DFT results

monoclinic Sb2AsS2 (space group C2/m); r²SCAN; V/N 26 Å3/atom; vs measured: volume = 24.04 Å³/atom (diffraction)
orthorhombic Pd3Pr2Ge5 (space group Ibam), (121)-oriented surface; r²SCAN; surface energy 1.1 J/m2
chalcopyrite MgSiAs2 (space group I-42d); HSE06 with spin-orbit coupling where it matters, at 300 K; HSE06 electron DOS mass 0.34 m0
monoclinic Ga4BaO7 (space group C2/c); r²SCAN; κ_lat along the a axis at 300 K from the phonon Boltzmann equation in r2SCAN 3.99 W/m·K; lattice thermal conductivity along the b axis at 300 K (BTE, r2SCAN) 3.70 W/m·K; c-axis κ_lat at 300 K from first-principles Boltzmann transport (r²SCAN) 6.09 W/m·K; Λ_50 at 300 K (phonon BTE, r2SCAN) 54.9 nm; directionally averaged lattice thermal conductivity κ_l at 300 K for a monoisotopic composition (Peierls–Boltzmann equation, r2SCAN) 4.64 W/m·K; τ_4ph⁻¹/τ_tot⁻¹ for heat-carrying modes (r2SCAN-BTE, T = 300 K) 12.3 %